| crystal | space group | system | theory | remark | result | observed |
|---|---|---|---|---|---|---|
| Mg₃PtAl₃Ge₂ | P-62m | - | DFT-PBEsol | - | bulk modulus 86 GPa | - |
| Ba2AgAs | R-3m | - | DFT-HSE06 | - | C13 12.49 GPa; C33 23.98 GPa; C44 12.45 GPa; Voigt-Reuss-Hill Poisson ratio ν_VRH 0.254; polycrystalline P-wave velocity 2.735 km s⁻¹; polycrystalline transverse sound velocity 1.571 km s⁻¹ | - |
| AlScO₃ | P2₁/m | - | DFT-PBEsol | - | effective mass of electrons 2.58 m_0 | - |
| ordered Mg₀.₅Zn₁.₅OS | C2 | - | DFT-HSE06 | - | theoretical band gap 2.83 eV | - |
| 2H-SnS2 | P-3m1 | -1.6% biaxial strain in the (10-10) plane | rVV10 | - | ΔE vs. the undeformed cell 3.194 meV atom⁻¹; avg. in-plane stress (+ = tension) -1.407 GPa | - |
| Sn₃CSi₂ | Imm2 | - | DFT-r2SCAN | - | calculated density 4.823 g/cc; nearest-neighbor distance averaged over all atoms 2.323 Å; lattice parameter along the a axis 3.155 Å; unit cell dimension b 3.889 Å; c 23.82 Å; average C-site bond length (4 nearest neighbors) 2.117 Å | - |
| LaCuOSe | P4/nmm | - | WC | - | theoretical minimum vertical band gap 1.392 eV | band gap = 2.8 eV (ZrCuSiAs type) |
| TiV₂MoO₆ | R3 | -2.4% (11-20) biaxial strain | DFT-PBEsol | without LO-TO splitting | highest Γ-point phonon frequency 663 cm^-1 | - |
| Pb₃SnSTe₃ | R3m | +2% uniaxial deformation along [0001] | DFT-r2SCAN | - | lowest ω_opt(Γ) (< 0 if imaginary) 29.71 cm^-1 | - |
| CoPtCu | Imm2 | - | DFT-PBEsol | - | DOS near E_F (about ±0.2 eV) 1.028 states/eV per atom; mean carrier speed at the Fermi energy 2.917 10⁵ m/s; electron spin polarization in an energy window around E_F -68.00 %; maximum atom-resolved spin moment 1.824 μB | - |
| Heusler YCu2In | Fm-3m | - | DFT-HSE06 | - | volume per atom 18.3 Å^3/atom | volume = 17.98 Å³/atom (diffraction) |
| RbGaBrCl₂ | P1 | - | DFT-PBEsol | - | effective mass of electrons 0.88 m_0 | - |
| Ti₄GeC₂P | P-6m2 | - | PET-OMAD-S (machine-learned potential) | - | formation energy from the elements -1.02 eV per atom | - |
| ordered Ba₀.₂₅Ca₀.₇₅Se | P6₃/mmc | - | DFT-HSE06 | - | theoretical minimum vertical band gap 3.531 eV | - |
| In₅Al₂As₄Bi₃ | R3m | - | MGGAC | - | theoretical band gap 0.00 eV | - |
| In₂NAs | R3m | - | vdW-DF-C09 | - | volume per atom 21.9 Å^3/atom | - |
| Mg₂Hg₄Se₃S₃ | P1 | - | PET-OMAD-S (machine-learned potential) | - | formation energy from the elements -0.57 eV per atom | - |
| 3R-MoSe₂ | R3m | +1.5% strain along the [1-100] axis, no transverse cell relaxation | rVV10 | - | ΔE vs. the undeformed cell 2.339 meV atom⁻¹; uniaxial stress σ (positive in tension) 2.308 GPa | - |
| VPd | P4/mmm | - | DFT-PBEsol | - | bulk modulus 223 GPa | - |
| BSe | P-3m1 | - | AFQMC | - | E_coh 4.564 eV per atom | - |
| ZnO | F-43m | +1.5% uniaxial strain along [001] | PBEsol+D3 | - | ΔE vs. the undeformed cell 0.378 meV atom⁻¹; uniaxial stress σ (positive in tension) 0.692 GPa | - |
| PtNi₂Ge₃ | P4/mmm | - | HSEsol | - | volume per atom 13.2 Å^3/atom | - |
| Rh3NiGa2 | Cmmm | - | DFT-HSE06 | - | DOS near E_F (about ±0.2 eV) 0.179 states/eV per atom; electron spin polarization in an energy window around E_F -25.62 %; maximum atom-resolved spin moment 1.331 μB | - |
| Ga₃AlNAs₃ | Pmm2 | - | DFT-PBEsol | - | volume per atom 19.4 Å^3/atom | - |
| CaWO₄ | P2/c | - | vdW-DF-cx | - | volume per atom 12.6 Å^3/atom | CaWO4 (I41/a): volume = 13.03 Å³/atom (diffraction) |
| NaIrSe₂ | R3m | - | DFT-PBEsol | doubtful | ⟨ε_∞⟩ 12.90; lattice thermal conductivity at 300 K, averaged over x, y and z 5.603 W/(m·K); basal-plane (⊥ c) lattice thermal conductivity at T = 300 K 7.787 W/(m·K); lattice thermal conductivity κ_L along c at 300 K 1.235 W/(m·K); average κ_L at 300 K (isotopically pure) 5.660 W/(m·K); n_∞ (orientational average) 3.592 | - |
| Ta₅V | P-3m1 | - | SevenNet-0 (machine-learned potential) | without LO-TO splitting | highest Γ-point phonon frequency 126 cm^-1 | - |
| LiLuTe₂ | R-3m | - | LDA (VWN) | - | effective mass of electrons 0.38 m_0 | - |
| half-Heusler MgPtSb | F-43m | +0.5% biaxial strain in the (110) plane | LAK | - | DOS near E_F (about ±0.2 eV) 0.397 states/eV per atom; mean carrier speed at the Fermi energy 8.350 10⁵ m/s; ΔE vs. the undeformed cell 0.488 meV atom⁻¹; avg. in-plane stress (+ = tension) 0.734 GPa | - |
| CdS | R3m | +0.75% biaxial strain in the (0001) plane | DD-RSH-CAM | - | theoretical minimum vertical band gap 2.638 eV | unstrained CdS (wurtzite, P63mc): band gap = 2.53 eV (300 K) |
| 1T-HfS₂ | - | 1 GPa | optB88-vdW | - | volume per atom 21.3 Å^3/atom | - |
| Co₂NiSi₃ | C2/m | - | DFT-r2SCAN | - | volume per atom 10.9 Å^3/atom | - |